Computed values

Q: What does r2SCAN+rVV10 give for C28H28O2P2 [P-1, #2]?
A: The energy offset between the first and second valence bands is 0.00 eV.

Task: estimate the r2SCAN result for CaZrMn4Si4 [P4/mmm].
Answer: mean Ca Bader volume 12.3 Å^3, mean Zr Bader volume 14.5 Å^3, mean Mn Bader volume 12.9 Å^3 and mean Si Bader volume 18.6 Å^3

Task: estimate the r2SCAN result for Sc2NiPt3 [Cmmm, #65].
Answer: unscreened Drude plasma frequency ħω_p 4.26 eV, lowest bare plasma energy over all polarisations 3.72 eV, lowest plasmon energy ħω_pl 12.21 eV, αs (opaque sample) 43 %, T_vis of a 10 nm film 17 % and width of the hyperbolic frequency range 0.00 eV

Q: What does r2SCAN+rVV10 give for SrAlAs [Pnma]?
A: The closest Al–As contact distance is 2.52 Å and the closest Sr–As contact distance is 3.07 Å.

Task: estimate the r2SCAN result for ZnZrF6 [R-3].
Answer: electron effective mass for density of states calculations 8.0 m_e, 300 K effective density of conduction-band states NC 5.7e+20 cm^-3, E_CB2 − E_CB1 0.09 eV, mh* 2.6 m_e, hole density-of-states effective mass 12 m_e and VB effective density of states at 300 K 1.1e+21 cm^-3

Q: What does r2SCAN give for HfSi [Cmcm]?
A: The plasma frequency ωp is 3.84 eV, the rms Fermi velocity ⟨v_F²⟩^(1/2) is 6.67 ×10⁵ m/s, the resistivity–mean free path product (ρλ) is 23.2 ×10⁻¹⁶ Ω m², the minimum unscreened plasma frequency is 3.62 eV, the maximum plasma energy ħω_p is 4.12 eV and the ρλ along the most favorable axis is 22.1 ×10⁻¹⁶ Ω m².

Task: estimate the r2SCAN result for Ru2TiGe [Fm-3m, #225].
Answer: mean atomic volume 13.8 Å³ per atom

Task: estimate the HSE06 result for AgInGe2O6 [C2/c, #15].
Answer: calculated band gap 1.79 eV

Q: What does r2SCAN+rVV10 give for LiInThTe3 [Cmcm, #63]?
A: The occupation n_5s per Te atom is 1.7, the Te 5s-band center vs. VBM (occupied states) is -10.45 eV, the occupation n_5p per Te atom is 4.5 and the Te 5p-band center vs. VBM (occupied states) is -2.00 eV.

Q: What does r2SCAN give for Sr2PtIn6 [P-3m1, #164]?
A: The reflectivity at 450 nm is 54 %, the reflectivity at 550 nm is 62 %, the reflectivity at 633 nm is 70 % and the reflectivity at 650 nm is 70 %.

Task: estimate the r2SCAN result for Sr2Pd4GaSi3 [P-4m2, #115].
Answer: mean Sr Bader volume 17.4 Å^3, mean Pd Bader volume 21.6 Å^3, mean Ga Bader volume 15.9 Å^3 and mean Si Bader volume 17.0 Å^3

In experiments on C16H18O8Zn (C2), the volume is 9.50 Å³/atom (296 K, diffraction).
Task: estimate the r2SCAN+rVV10 result for C16H18O8Zn [C2, #5].
Answer: mean atomic volume 8.8 Å³ per atom